| Formula | Symmetry | Functional | Remark | Result | measured |
|---|---|---|---|---|---|
| rock-salt NaBr | Fm-3m | r²SCAN | - | isotropic shear modulus 13.5 GPa; isotropic Young's modulus 33.8 GPa; aggregate Poisson's ratio 0.248; elastic stiffness constant C11 47.3 GPa; elastic stiffness constant C12 9.8 GPa; elastic stiffness constant C13 9.8 GPa | shear modulus 11.41 GPa (rock salt, 300 K, Hill average of single-crystal constants, ultrasonic pulse), Young's modulus 28 GPa (cubic, 293 K, polycrystal average from single-crystal data), Poisson's ratio 0.264 (NaCl structure, polycrystal, 298 K, Voigt-Reuss-Hill average of single-crystal constants, from single-crystal elastic constants), C11 38.7 GPa (rock-salt, single crystal, 293 K), C12 10.13 GPa (single crystal, 298 K) |
| monoclinic dicopper tin trisulfide (Cu2SnS3) | Cc | r²SCAN | - | enthalpy of formation -0.43 eV atom⁻¹ | formation enthalpy -264 kJ/mol (from its formation enthalpy from sulphides) |
| orthorhombic titanium(III) oxybromide (TiOBr) | Pmmn | vdW-DF-cx | - | V/N 17.8 Å^3/atom | volume 18.77 Å³/atom (diffraction) |
| siderite (FeCO3) | R-3c | HSE | - | V/N 9.8 Å^3/atom | volume 9.76 Å³/atom (diffraction) |
| AuTeI | P21/c | r²SCAN | - | cell parameter a 7.676 Å; cell length b 7.826 Å; unit-cell parameter c 7.300 Å; ∠(a, c) 105.89 deg | a = 7.313, b = 7.624, c = 7.255 Å (crystal structure determination, on the paper's own axes) |
| KNbO3 | Pm-3m | r²SCAN | - | aggregate Poisson's ratio 0.235; elastic stiffness constant C11 424 GPa; elastic stiffness constant C12 80.3 GPa; elastic stiffness constant C13 80.3 GPa; elastic stiffness constant C33 424 GPa | C11 255 GPa (cubic, high-temperature cubic phase), C12 80 GPa (cubic perovskite) |
| tetragonal dodecacalcium hepta-aluminate (Ca12Al14O33) | I-4 | RPBE | - | V/N 15.4 Å^3/atom | - |
| L12 AuCu3 | Pm-3m | GGA-PBE | - | elastic stiffness constant C33 178 GPa; elastic stiffness constant C44 65.2 GPa; elastic stiffness constant C66 65.2 GPa | C44 66.3 GPa (single crystal) |
| gallium mononitride (GaN) | - | revPBE+D3 | the highest polar mode's | TO phonon frequency at Γ 546 cm-1 | zone-centre TO phonon 531 cm⁻¹ (hexagonal, A1, undoped, Raman scattering) |
| B2 titanium nickelide | - | BLYP | - | V/N 14.1 Å^3/atom | TiNi (P21/m): volume 13.73 Å³/atom (diffraction) |
| beta-Ga2O3 | C2/m | MS2 | - | cell parameter a 12.277 Å; cell length b 3.049 Å; unit-cell parameter c 5.820 Å; ∠(a, c) 103.76 deg | a = 12.214, b = 3.037, c = 5.798 Å (beta (monoclinic), on the paper's own axes) |
| AlB2-type magnesium diboride | P6/mmm | HSEsol | without LO-TO splitting | highest Γ-point phonon frequency 740 cm-1 | - |